At the r²SCAN level, the (11-2) facet of nickel zinc boride (Ni₃ZnB₂) (#12) (without spin polarization) shows a workfunction of 4.87 eV.
According to DD-r2SCANH with spin-orbit coupling, Cd2CP2O6Cl2·5H2O (P-1) has a computed bandgap of 7.74 eV.
At the r2SCAN+rVV10 level, Hg₄CdAs₂I₄ (#4) shows a theoretical density of 6.94 g/cm3, an energy above the convex hull of competing phases of -4 meV atom⁻¹ and an E_coh of 1.80 eV/atom.
At the HSE06+D3 level, CNI (#160) shows a computed smallest valence-to-conduction band separation at the same k-point of 4.72 eV, a theoretical density of 2.97 g/cm3 and an energy above the convex hull of competing phases of 716 meV atom⁻¹.
At the PBEsol level, intermetallic TiPtZn₂ (#225) shows an atomic volume of 14.1 Å³/atom.
At the r²SCAN level, olivine-type Mg2SiS4 (Pnma) shows a rigidity modulus of 33 GPa and a Young's modulus of 85 GPa.
At the r²SCAN level, tantalum gallium silicide (Ta₃GaSi) (#26) shows an atomic volume of 16.0 Å³/atom.
According to r²SCAN, intermetallic Ru₂Al₃ (#139) has a formation enthalpy of -0.77 eV/atom.
According to r2SCAN+U+rVV10, rubidium molybdenum bromide (RbMo₃Br₇) (#9) has a formation enthalpy of -0.77 eV/atom.
According to strained cells' levels (r2SCAN, without spin-orbit coupling), rubidium telluride (Rb₂Te₃) (#62) (temperature: 600, bands: hse06, carriers: electrons, doping: 19) has a deformation potential Ξ of the conduction band of 1.6 eV.
At the r²SCAN level, half-Heusler TiPtSn shows a theoretical density of 10.14 g/cm3, an energy above the convex hull of competing phases of -259 meV atom⁻¹ and an E_coh of 5.48 eV/atom.
According to r²SCAN, Ac₄GeSe₃ (#139) has a √⟨v_F²⟩ of 6.81 10⁵ m/s, an unscreened plasma frequency along a of 3.92 eV, an unscreened plasma frequency along b of 3.92 eV and a ħω_p,c of 3.43 eV.
According to r²SCAN, the (10-11) facet of 8H-carborundum (remark: may be polar) has an E_surf of 3.72 J m⁻². In the lab, SiC (phase not stated) shows a mean surface energy of 2.8 J/m² (ceramic).
According to r²SCAN, CuMnHfS4 (Imma) has a rigidity modulus of 34 GPa and a Young's modulus of 89 GPa.
According to r²SCAN, barium platinum arsenide (BaPtAs₂) (#63) has a theoretical density of 8.52 g/cm3, an energy above the convex hull of competing phases of 26 meV atom⁻¹, an E_coh of 4.33 eV/atom and a total density of states (TDOS) at E_F of 0.32 per eV per atom.
At the HSE06 level, LaYO₂(O₂) (#8) shows a κ_L along the highest-κ_L direction (BTE, HSE06, 300 K) of 8.25 W/m-K and a relative increase in HSE06 κ_ph at T = 300 K with all elements monoisotopic of 0.03 %.
At the r²SCAN level, famatinite Cu₃SbS₄ (#121) shows a theoretical density of 4.73 g/cm3, an energy above the convex hull of competing phases of 15 meV atom⁻¹, an E_coh of 3.56 eV/atom and a total density of states (TDOS) at E_F of 0.13 per eV per atom. Experimentally, it has a density of 4.687 g/cm³ (famatinite, 298 K, mineral, pycnometric).
According to r²SCAN, CdGa₄As₄S (#160) has a r2SCAN-BTE κ_l ∥ a at 300 K of 19.36 W/m-K, a κ_ph(300 K) parallel to b from the Peierls–Boltzmann equation at the r²SCAN level of 19.36 W/m-K, a r2SCAN BTE lattice thermal conductivity along c at 300 K of 9.46 W/m-K, a phonon mean free path at which the normalized cumulative κ_L reaches 0.5 (BTE with r2SCAN, T = 300 K) of 93.5 nm, a direction-averaged phonon thermal conductivity of the isotopically pure crystal at 300 K from the Boltzmann transport equation with r2SCAN of 16.43 W/m-K and a four-phonon scattering rate of heat-carrying phonons normalized to their total rate at 300 K (Boltzmann equation, r2SCAN functional) of 12.6 %.
At the PBEsol, with HSE06's band energies level, MgAl2SiN4 (I-42m) shows a ρ_acoustic/ρ_total for holes, to the nearest 5% of 25 %, a momentum relaxation time τ_m for holes of 14 fs, a μ_p ∥ c (uniaxial crystal) of 14 cm² V⁻¹ s⁻¹, a hole mobility μ_h along the most favorable axis, calculated with full matrix elements of 14 cm² V⁻¹ s⁻¹, a thermopower magnitude at a hole density of 10¹⁸ cm⁻³ from the same model of 710 μV K⁻¹ and a valence-band DOS mass m*_DOS based on HSE06 band energies of 7.92 m_e.
According to r²SCAN, Mn3FeGe2 (Amm2) has a rigidity modulus of 52 GPa and a Young's modulus of 133 GPa.
At the r2SCAN, from the optical spectrum level, intermetallic Mg₂ZrSn (#129) shows a free-carrier plasma frequency ω_p of 4.80 eV.
According to r²SCAN, Hf₃PN (#63) has a computed bandgap of 0.00 eV.
At the r²SCAN level, intermetallic Ni₂Ir (#71) shows a magnetic moment per atom of 0.82 μB/atom.
At the r²SCAN level, intermetallic HfMoTc₂ (#225) shows a theoretical density of 12.25 g/cm3, an energy above the convex hull of competing phases of -15 meV atom⁻¹, an E_coh of 6.47 eV/atom and a total density of states (TDOS) at E_F of 0.35 per eV per atom.
At the HSE06, on the structure from r2SCAN+U level, copper metagermanate (#14) shows an ε_inf of 4.10. Experimentally, CuGeO3 (Pmma) has an electronic permittivity of 3 (along y, axis labelled y in source).
At the Boltzmann equation in r2SCAN, with Gd's mass set to 78 level, Gd₄AsSe₃ (#139) (temperature: 300, mass of: Gd, mass: 78.0) (remark: without scattering by electrons or spins; metallic, and in good metals electrons carry most of the heat; the lattice part leaves out scattering by electrons, so may be too high) shows a κ_L along b at 300 K (r2SCAN, phonon BTE, modified mass for one element) of 32.16 W/m-K and a κ_ph ∥ c (300 K, phonon BTE, DFT-r2SCAN, modified mass for one element) of 25.03 W/m-K.
According to r2SCAN+rVV10, the (310) facet of Li₂SiOS₂ (#36) has an E_surf of 0.39 J m⁻².
According to r2SCAN+U, the (100) facet of magnesium vanadium oxide (Mg₃VO₄) (#139) has an ionisation energy of 2.31 eV.
According to r²SCAN, the (100) facet of lead indium bromide (Pb₂In₃Br₇) (#36) has an E_surf of 0.05 J m⁻².
According to HSE06, alpha-cristobalite silicon(IV) oxide has a computed smallest valence-to-conduction band separation at the same k-point of 7.51 eV. When SiO2 (P42/mnm) is measured, the optical gap is 8.75 eV (single crystal, 290 K, optical absorption threshold).
At the HSE06 level, zinc-blende copper monochloride (#216) shows a magnetic moment per atom of 0.00 μB/atom.
At the r2SCAN+rVV10 level, CuCdAuSiTe4 (I-4) shows a lattice thermal conductivity along the most conductive direction at 300 K (BTE, r2SCAN) of 0.56 W/m-K.